As2Te3 (space group C2/m), sheet, 4 layers by HSE06@PBE => calculated band gap 0.73 eV [observed: bulk As2Te3 (monoclinic, C2/m): band gap = 1.0 eV (0 K)]
rhombohedral ordered AlP0.5Sb0.5(11-20) slab (space group R3m), 4.1 Å film by PBE+D3 => calculated band gap 1.89 eV
GeSi5 (space group P21/m) by mBJ => calculated band gap 1.19 eV
monoclinic CdPbI4 (space group P2/m), atomically thin sheet, 2 layers by MS2 => calculated band gap 2.45 eV
SnGe3S2Te2 (space group Pm) by PBEsol => calculated band gap 0.57 eV
trigonal ZnCdMgO3(11-20) slab (space group P3m1), 6.3 Å film by r2SCAN => calculated band gap 1.34 eV
trigonal Hg3S2Te(11-20) slab (space group P3m1), 6.6 Å film by r2SCAN => calculated band gap 1.05 eV
tetragonal GaIn2AlP4 (space group P-42m) by GW (G₀W₀@PBE) => calculated band gap 1.91 eV [observed: Al0.25Ga0.25In0.5P (alloy, F-43m): band gap = 2.25 eV (disordered alloy, at direct-indirect crossover composition)]
rhombohedral AlZnScO4(11-20) slab (space group R3m), 4.9 Å film by HSEsol => calculated band gap 4.04 eV
orthorhombic Ag3PS4(100) slab (space group Pmn2_1), 3.8 Å film by PBEsol => calculated band gap 1.80 eV [observed: bulk Ag3PS4 (Pmn21): band gap = 2.43 eV (powder, diffuse reflectance)]
monoclinic SnHf3O8 (space group C2/m) by HSEsol => calculated band gap 4.14 eV
wurtzite BP (space group P6_3mc) by HSE06@PBE => calculated band gap 1.67 eV [observed: BP (F-43m): band gap = 2.02 eV]